| crystal | space group | theory | cell volume per atom [Å³/atom] | experimental value |
|---|---|---|---|---|
| PtLi2Ge | F-43m | r2SCAN | 13.5 | - |
| BaReP2O8 | C2/m | r2SCAN | 14.1 | - |
| Fe4O5 | C2/m | r²SCAN+U | 11.3 | Fe4O5 (Cmcm): volume 9.94 Å³/atom (diffraction) |
| Sn2NaAs2 | R-3m | rev-vdW-DF2 | 26.2 | volume 25.55 Å³/atom (diffraction) |
| GaPtCa | Pnma | PBE | 20.3 | volume 20.14 Å³/atom (diffraction) |
| Co2CsClF5 | Cc | r2SCAN | 17.0 | - |
| LaNaS2 | R-3m | r²SCAN+rVV10 | 25.6 | - |
| CdTlO2Cl | P-3m1 | rev-vdW-DF2 | 18.5 | - |